With TASK, we obtain for rock-salt AgCl [Fm-3m] an electron band mass of 0.30 m_e. In experiments on it, the electron mass is 0.41 m_e (polaron).
With rev-vdW-DF2, we obtain for In₃GaSe₂S₂ [R3m] (+0.8% biaxial strain in the (0001) plane) a V/N of 27.2 A^3/atom.
With PBE, we obtain for Mn₃Fe₃Sn₂ [P4mm] (remark: doubtful: it includes the strain energy of another functional's geometry) an E_f of 0.12 eV atom⁻¹.
With PBEsol, we obtain for Ge₅C₃ [P-43m] (remark: doubtful) a shear modulus (VRH average) of 96.25 GPa, an E_Hill of 233.9 GPa, an elastic stiffness c44 of 116.7 GPa, an isotropic Poisson ratio (VRH) of 0.215, an estimated Vickers hardness (empirical correlation) of 14.53 GPa and a longitudinal acoustic velocity (polycrystalline average) of 6.795 km s⁻¹.
Calculations on BaSrHf₂O₆ [P4/mmm] (+1.2% uniaxial strain along [001]) with PBEsol yield an a-axis length of 4.116 Å, a c-axis lattice parameter of 8.348 Å, a density of 7.959 g/cm³, a nearest-neighbor distance averaged over all atoms of 2.232 Å, a smallest first-neighbour distance of hafnium of 2.057 Å and a longest Hf bond length in the first coordination shell of 2.117 Å.
Calculations on MnFePtNi [Pmmm] with PBE yield a longest Mn bond length in the first coordination shell of 2.677 Å.
Calculations on CrNi₂B₃ [Amm2] with PBE yield a DOS within ~0.4 eV of EF of 0.531 states/eV per atom.
Calculations on AlGa5N6 [Cm] with PET-OMAD-S (machine-learned potential) yield an E_f of -0.76 eV atom⁻¹.
Calculations on V₃Cu₃Sn₂ [P-6m2] with PBEsol yield a density of states at the Fermi level of 0.761 states/eV per atom.
With SevenNet-l3i5 (machine-learned potential), we obtain for Sn₂ZrPbO₆ [P4/mmm] a K0 of 139 GPa.
With PBEsol, we obtain for Li₂Pd [P6/mmm] (remark: without LO-TO splitting) a maximum zone-center phonon frequency (no LO-TO splitting) of 482 cm^-1.
With PET-MAD-S 1.6+D3(BJ) (machine-learned potential), we obtain for W2Mo2SSe7 [P3m1] (-1.5% biaxial strain in the (0001) plane) an energy relative to the unstrained structure of 6.424 meV atom⁻¹ and an average of the two in-plane principal stresses (tension taken as positive) of -3.444 GPa.
Calculations on Zn₃SiO₅ [P4/nmm] (-1% biaxial strain in the (001) plane) with PBE0@PBE yield a calculated minimum direct band gap of 4.253 eV.
Calculations on BaNiS₂ [P4/nmm] (+2% uniaxial strain along [110]) with vdW-DF2 yield a V/N of 24.1 A^3/atom. Experimentally, unstrained BaNiS2 (P4/nmm) has a volume of 21.82 Å³/atom (diffraction).
Calculations on Ca₂ZnO₂Cl₂ [I4/mmm] (at 10 GPa) with PBEsol+D3 yield a V/N of 14.2 A^3/atom.
Calculations on SiGe [R-3m] (+2% biaxial strain in the (0001) plane, other dimensions held) with GFN1-xTB (tight binding) (remark: without LO-TO splitting) yield a maximum zone-center phonon frequency (no LO-TO splitting) of 391 cm^-1. In experiments on Si0.5Ge0.5 (diamond-type random alloy, Fd-3m), the highest zone-centre phonon is 490 cm⁻¹ (film, 300 K, Raman scattering).